DFT results

monoclinic Sc₅Ga₃N₈ (scandium gallium nitride) (No. 10), In_Ga (site 2 of 2), on 1 of 6 sublattice sites; evGW0@PBEsol; theoretical widest band gap in the vicinity of the Fermi level: 2.371 eV; theoretical HOMO-LUMO gap: 2.371 eV
orthorhombic Mo₂S₃Se (No. 26), free-standing 2D crystal, 3L; HSE06+D3; theoretical VBM–CBM gap: 1.3 eV [measured: Mo2S3Se (alloy, P63/mmc): optical gap 1.79 eV (1 layer, photoluminescence)]
tetragonal CaRuCoAs₂ (calcium ruthenium cobalt arsenide) (No. 119), (100)-oriented surface, 7.9 Å thick; LDA (remark: doubtful: it includes the strain energy of another functional's geometry); surface formation energy: 1.5 J m-2
trigonal AlSnO₃ (aluminum tin oxide) (No. 162), Zn_Al, on 1 of 6 sublattice sites; LDA; M_tot per cell: 1 μ_B; maximum site-projected spin moment: 0.119 μ_B
KBS2 (R-3c), (11-20) surface, 7.8 Å film; BEEF-vdW; EA: 1.7 eV
rhombohedral AgMnSe₂ (silver manganese selenide) (No. 160), (11-20)-oriented surface, 3.7 Å thick; PBEsol+DMFT (remark: not the ground state); highest long-lived on-site d-electron moment in the paramagnetic (PM) phase: 3.771 μ_B; max. instantaneous d moment: 3.906 μ_B
tetragonal Ba₂Au intermetallic (No. 140), neutral V_Ba, 24-atom host supercell; r²SCAN; mean outward relaxation of the nearest neighbours around the defect: 0.241 Å; greatest distance moved by any host atom: 1.030 Å
Ga2B3P5 (Cm); PET-OMat-S (machine-learned potential); Hill-averaged shear modulus GH: 83.38 GPa; aggregate Young's modulus Y (VRH): 201.3 GPa; highest Γ-point phonon frequency of the simulation cell: 708.9 cm-1; Poisson's ratio (Voigt–Reuss–Hill average): 0.207; empirically predicted hardness HV: 12.59 GPa; polycrystalline longitudinal sound velocity: 7.880 km/s